First-principles data

optPBE-vdW run on Cu3Au-type Ni3Pt, +3% uniaxial deformation along [110] finished: V/N = 12.5 Å3/atom
PBEsol run on monoclinic GaSc4YN6 [P2/m, #10], +1.5% uniaxial deformation along [100] (remark: doubtful: the gap is so narrow that the bands may be inverted) finished: effective mass of electrons = 0.18 m_e
PBEsol run on trigonal AlGa5N3As3 [P3m1, #156], +2.4% biaxial strain parallel to (0001) finished: V/N = 17.0 Å3/atom
BEEF-vdW run on MnP-type PdGe [Pnma], -3.6% biaxial strain in the (001) plane finished: V/N = 16.5 Å3/atom; vs experimental value: unstrained PdGe (Pnma): volume 15.75 Å³/atom (diffraction)
PET-OMat-S (machine-learned potential) run on V4Mo [R-3m] finished: c44 = 45.09 GPa, Poisson's ratio (Hill) = 0.432, longitudinal sound speed in the polycrystalline material = 5.517 km/s, transverse acoustic velocity vT in polycrystalline form = 1.909 km/s, Debye temperature ΘD from the average sound velocity = 268.8 K
mBEEF run on orthorhombic CuSiO3 [Pmma, #51], -1.6% biaxial strain parallel to (001) (remark: not the ground state; doubtful) finished: effective mass of electrons = 2.40 m_e
PBEsol run on tetragonal Sn2Ag5 [P4/mmm, #123] finished: density of states within about 0.2 eV of the Fermi energy = 0.323 states/eV per atom
MACE-MPA-0 (machine-learned potential) run on orthorhombic Si3NbO8 [Cmmm, #65] (remark: without LO-TO splitting) finished: ω_max(Γ) = 873 cm^-1
PET-MAD-S 1.6 (machine-learned potential) run on MgGeTe2 [P4/mmm] finished: ΔEf = -0.50 eV atom⁻¹
PET-OMat-S (machine-learned potential) run on trigonal Co2Cr4CAs [P-3m1, #164], in the unit cell of Cr4Zn2CAs finished: c44 = 41.43 GPa, Poisson's ratio (Hill) = 0.377, longitudinal sound speed in the polycrystalline material = 4.715 km/s, transverse acoustic velocity vT in polycrystalline form = 2.097 km/s, Debye temperature ΘD from the average sound velocity = 305.2 K
optB88-vdW run on orthorhombic AlNb3N [Cmcm, #63] (remark: doubtful: it includes the strain energy of another functional's geometry) finished: ΔEf = -0.73 eV atom⁻¹
MACE-MPA-0 (machine-learned potential) run on monoclinic AuCrTe4 [P2/m, #10] finished: ΔEf = -0.17 eV atom⁻¹
SCAN run on KLiAuAs [R3m] finished: calculated band-gap energy = 0.00 eV
HSE06 run on monoclinic Ca5BaO6 [C2/m, #12] finished: V/N = 15.1 Å3/atom
PBEsol run on trigonal Ni4Co3Mn3 [P3m1, #156] finished: density ρ = 9.284 g cm⁻³, mean nearest-neighbour distance = 2.401 Å, a = 2.454 Å, length of lattice vector c = 19.77 Å, mean bond length between the Mn site and its 12 nearest neighbours = 2.426 Å
SevenNet-l3i5 (machine-learned potential) run on CoNi2Ga [P4/mmm] finished: B0 = 182 GPa